First-principles data

formula	symmetry	system	theory	remark	ε_s	observed
orthorhombic NbLu3O7	Pnma	-	PBEsol	-	25.7	-
scheelite-type KTcO4	I41/a	+0.8% biaxial strain in the (001) plane	PBEsol	-	5.9	-
CdHgZn2S4	Pm	-	PBEsol	doubtful	11.9	-
orthorhombic HfSiO4	Cmmm	-	PBEsol	-	23.7	HfSiO4 (I41/amd): static permittivity = 9.71 (powder, LCR meter at 1 MHz)